Simulation summary

scandium indium nitride Sc5InN6 [C2/m], -1% biaxial strain in the (100) plane; PW91; calculated band gap 0.48 eV
Pd-Cu-Ni-Sn compound PdCuNiSn [F-43m]; PET-OMAD-S (machine-learned potential); V/N 14.1 Å³ per atom
Mo3ReS5Se3 [Pm], +2% uniaxial strain along [010], other dimensions held; PBE+D3(BJ); energy relative to the unstrained structure 2.902 meV per atom; applied uniaxial stress (σ > 0 for tension) 2.583 GPa
YGaAl4N6 [Cm], +1% biaxial strain in the (001) plane; DFT (PBE); energy relative to the unstrained structure 2.360 meV per atom; average of the two in-plane principal stresses (tension taken as positive) 3.192 GPa
germanium carbide [P6_3/mmc], at 1.5 GPa; DFT-LDA (remark: without LO-TO splitting); highest phonon wavenumber at q = 0 (without LO–TO splitting) 902 cm⁻¹
fluorite-type nickel disilicide, -2% uniaxial strain along [111]; DFT-LDA (remark: without LO-TO splitting); highest phonon wavenumber at q = 0 (without LO–TO splitting) 361 cm⁻¹
GeSiO4 [Cmmm], +1% biaxial strain in the (100) plane, other dimensions held; DFT (PBE); εs 14.6
gallium aluminum arsenide GaAl3As4 [Cm]; r2SCAN meta-GGA; a-axis length 14.89 Å; lattice parameter b 4.004 Å; cell length c 6.930 Å; D_calc 4.091 g/cc; average nearest-neighbour interatomic distance 2.454 Å; conventional unit-cell parameter β 117.7 deg
Au2Hf2MnF14 [C2/m]; PBE+U; a-axis length 9.217 Å; lattice parameter b 6.694 Å; cell length c 9.689 Å; conventional unit-cell parameter β 90.40 deg
Hf5CAs4 [R-3m]; DFT (PBEsol); D_calc 11.28 g/cc; average nearest-neighbour interatomic distance 2.571 Å; a-axis length 3.607 Å; cell length c 47.19 Å; average distance from the As site to its 6 nearest neighbors 2.674 Å
Mg-Ag compound MgAg2 [Cmcm]; DFT (PBE); density of states within about 0.2 eV of the Fermi energy 0.332 states/eV per atom; E − E(C2/m) -49.45 meV per atom
zincblende tantalum(IV) carbide; MACE-MPA-0 (machine-learned potential); G_Hill 35.25 GPa; Hill-averaged Young's modulus 98.39 GPa; energy difference ΔE vs. the rock salt (B1) structure 548.8 meV per atom; vs observed: TaC (Fm-3m): shear modulus 216 GPa (room-temperature experiment of Brown et al. 1966), Young's modulus 560 GPa